Crystal  Symmetry  Case  Functional  Remark  Result  experiment
Cu2ScAlCl8  C2, monoclinic  -  r2SCAN+D3(BJ)  -  heat of formation -1.58 eV/atom  -
Sn3SiGe4  Amm2, orthorhombic  biaxially strained by -0.5% in the (100) plane  GFN1-xTB (tight binding)  -  lowest zone-centre optic mode frequency (negative when imaginary) 31.79 cm-1  -
Rb2PdSeS  C2/m, monoclinic  -  DFT-LDA  -  heat of formation -1.05 eV/atom  -
SrS2  I4/mcm, tetragonal  -  rMS-RPBEl  -  heat of formation -1.36 eV/atom  -
CdBe4S2Se3  Imm2, orthorhombic  -3% [010] uniaxial strain  PET-OMat-S (machine-learned potential)  -  energy difference ΔE with respect to the unstrained lattice 6.194 meV per atom; applied uniaxial stress (σ > 0 for tension) -3.716 GPa  -
In3Ga2P4As  Imm2  -0.5% biaxial strain in the (001) plane  HSE06 hybrid DFT  -  lowest zone-centre optic mode frequency (negative when imaginary) 54.19 cm-1  -
Ba2CdIn  Fm-3m, cubic  -  PET-OMAD-S (machine-learned potential)  -  heat of formation -0.35 eV/atom  -
Rh5Pt  Cmmm, orthorhombic  -  DFT (PBEsol)  -  atomic volume 13.7 Å³/atom  -
L12 MnNi3  -  -1% [110] uniaxial strain  HSE12s  doubtful  atomic volume 13.4 Å³/atom  unstrained MnNi3 (Pm-3m): volume = 11.60 Å³/atom (diffraction)
delafossite AgInO2  R-3m, rhombohedral  +2% [11-20] uniaxial strain  DFT (PBEsol)  -  theoretical minimum direct band gap 1.008 eV  unstrained AgInO2 (3-layer polytype, R-3m): smallest direct gap = 3.0 eV (powder, diffuse reflectance)
CaRhO6Br  P312, trigonal  -  rMGGAC  -  reciprocal of the direction-averaged inverse hole effective mass 1.804 m0  -
MnS  I-4m2, tetragonal  -  HSE06 hybrid DFT  -  maximum local spin moment 4.443 μB  MnS (α, Fm-3m): ordered moment = 5 μB (for Mn, 4.2 K)
Mo2GaC  P63/mmc  on the lattice of Hf2GaC  HSEsol  -  density of states N(E) averaged over approximately EF ± 0.2 eV 0.614 states/eV per atom  -
BaPdZn2Sn  Imm2, orthorhombic  at 2 GPa  r2SCAN meta-GGA  -  theoretical bandgap 0.00 eV  -
AuGaSe2  R-3m, rhombohedral  using the AuAlSe2 cell parameters  M06-SX  -  theoretical bandgap 1.05 eV  -
SrCaPBr  R3m  -  DFT-LDA  doubtful: it includes the strain energy of another functional's geometry  heat of formation -1.72 eV/atom  -
SiSe2F5  C2/m, monoclinic  +2.25% shear, axes [100] and [010]  r2SCAN+SOC  -  density of states N(E) averaged over approximately EF ± 0.2 eV 0.111 states/eV per atom  -
Ba2GeSe4  Ama2, orthorhombic  -2.4% biaxial (001) strain at constant perpendicular cell length  r2SCAN meta-GGA  -  mean nearest-neighbor separation 2.580 Å; shortest bond length from Ba to its first coordination sphere 3.116 Å; maximum distance from Ba to its first-shell neighbors 3.860 Å  -
MgZnO2  C2/m, monoclinic  at 2.5 GPa  HSE06 hybrid DFT  -  theoretical bandgap 4.12 eV  Mg0.5Zn0.5O (alloy): band gap = 4.5 eV (film, metastable solid solution)
SnGe2  P-3m1, trigonal  biaxially strained by +0.5% in the (0001) plane  HSE12  -  density of states N(E) averaged over approximately EF ± 0.2 eV 0.021 states/eV per atom; energy difference ΔE with respect to the unstrained lattice 0.610 meV per atom; mean in-plane stress (negative in compression) 0.710 GPa  -
MgTaIr2  P4/mmm, tetragonal  -  DFT (PBEsol)  -  lowest zone-centre optic mode frequency (negative when imaginary) 89.20 cm-1  -
InSb2GaAlAs5  Cm  -  DFT (PBEsol)  -  average distance between In and its 4 nearest neighbours 2.657 Å; average distance between Sb and its 4 nearest neighbours 2.781 Å  -
Ga5P3As2  Imm2  -  optB88-vdW  -  atomic volume 21.9 Å³/atom  -
SnSiO4  Cmmm, orthorhombic  +2% [001] uniaxial strain  HSE06+BSE  -  n_BSE(589 nm) 1.965  -